Simulation summary

[HSE06@PBE] HfSi₄C₅ (I4̄): theoretical band gap = 2.58 eV
[PBE] B₆AlSb₇ (Cm), uniaxial strain ε = +1.2% along [100]: longest Sb–neighbour distance in the first coordination sphere = 2.611 Å, average transverse strain = -0.272 %
[r2SCAN] TaNbCN (R3m), +2% biaxial strain parallel to (101̄0): theoretical band gap = 0.00 eV
[HSE03] WSSe, 2D sheet (remark: doubtful): E_vac − E_CBM = 3.34 eV
[PBEsol] Mg₁₀Al₃Tl (Cm): N(E) within ~0.4 eV of EF = 0.380 states/eV per atom
[AM05] Li₂Pt₇Pd₇ (Cm): N(E) within ~0.4 eV of EF = 1.090 states/eV per atom
[PBEsol] K₄BeAs₂ (R3̄m) (remark: without LO-TO splitting): ω_max(Γ) = 778 cm⁻¹
[SevenNet-l3i5 (machine-learned potential)] Fe5Ni3 (Cmmm) (remark: without LO-TO splitting): ω_max(Γ) = 275 cm⁻¹
[PBE] AlSb (aluminium antimonide), +4.5% biaxial strain parallel to (111), zero out-of-plane strain: strain energy = 42.01 meV atom⁻¹, mean biaxial stress (tension positive) = 4.428 GPa
[PBEsol] K10N3I (P-6m2), +3.6% uniaxial strain along [0001]: strain energy = 3.552 meV atom⁻¹, σ (uniaxial, tension positive) = 0.780 GPa
[revPBE] ZrWSn₂Se₄S₄ (C2/m) (remark: doubtful: the average over energy may be far from the value at the Fermi level itself, and can even change the other way): N(E) within ~0.4 eV of EF = 0.465 states/eV per atom
[rVV10] 2H-WTe2 (P63/mmc): cell volume per atom = 26.6 Å³ per atom
[LDA] AlB₂As₃ (P3m1), +1.6% biaxial strain parallel to (0001): cell volume per atom = 16.8 Å³ per atom
[PBEsol] Cs₂LiInCl₄ (P4mm), lattice parameters set to Cs₂LiAgCl₄ values: theoretical band gap = 2.29 eV
[GW (G0W0@PBE)] 2H-SiC (P63mc): theoretical smallest valence-to-conduction band gap at the same k-point = 4.978 eV; vs expt.: SiC (cubic, F-43m): smallest direct gap 6.0 eV (300 K)
[PBE] SnSe₂ (tin(IV) selenide), 2D sheet: minimum optical phonon frequency ω_min at the Γ point (imaginary modes negative) = 104.2 cm⁻¹
[PBE] InGa₂AlSb₄ (R3m), +1% biaxial strain parallel to (112̄0): cell volume per atom = 32.1 Å³ per atom
[PET-OMat-S (machine-learned potential)] InSb (indium(III) antimonide): E_f = -0.11 eV atom⁻¹; vs expt.: formation enthalpy -30.5 kJ/mol
[PBE] Sn₃As₄ (P6₃/m): cell volume per atom = 33.7 Å³ per atom
[rev-vdW-DF2] FeB-type hafnium monosilicide, uniaxial strain ε = +1% along [100]: N(E) within ~0.2 eV of EF = 0.215 states/eV per atom, strain energy = 0.913 meV atom⁻¹, σ (uniaxial, tension positive) = 1.754 GPa
[MACE-MPA-0 (machine-learned potential)] ordered Mg₀.₄Cd₀.₆O (Imm2): cell volume per atom = 14.9 Å³ per atom
[PBE] VCoSi (F4̄3m): theoretical band gap = 0.56 eV
[revPBE] La₂FeBiO₆ (R3̄) (remark: not the ground state; doubtful: the gap is so narrow that the bands may be inverted): electron effective mass = 0.97 mₑ
[LDA] ordered Hf₀.₅Ti₀.₅Se₂ (Pc) (remark: doubtful: the gap is so narrow that the bands may be inverted): harmonic mean of the directional hole effective masses = 0.815 mₑ
[PET-OMat-S (machine-learned potential)] Ni6SiGe2 (P-6): shear modulus (VRH average) = 64.00 GPa, Young's modulus (Voigt–Reuss–Hill average) = 171.1 GPa, elastic modulus C11 = 284.7 GPa, elastic modulus C12 = 140.2 GPa, elastic modulus C13 = 152.0 GPa, elastic modulus C33 = 174.3 GPa
[GLLB-SC] Sn₃HfO₈ (C2/m): theoretical band gap = 3.83 eV
[vdW-DF] CaCdCl4, sheet: E_vac − E_CBM = 4.06 eV
[PBEsol] ScIn₂GaO₆ (R3) (remark: doubtful: it includes the strain energy of another functional's geometry): E_f = -2.19 eV atom⁻¹
[SCAN] ZrPtCo5Ge6 (Cmm2): N(E) within ~0.4 eV of EF = 0.505 states/eV per atom
[PBE] LiBiI4 (Imma), -1% biaxial strain in the (001) plane: strain energy = 0.499 meV atom⁻¹, mean biaxial stress (tension positive) = -0.179 GPa
[MACE-MPA-0 (machine-learned potential)] KNa2CuO2 (I4mm): incompressibility = 38 GPa
[r2SCAN+D3(BJ)-ATM] ordered ZnSe₀.₅S₀.₅ (P3m1), +2% [112̄0] uniaxial strain, lateral dimensions fixed (remark: without LO-TO splitting): ω_max(Γ) = 332 cm⁻¹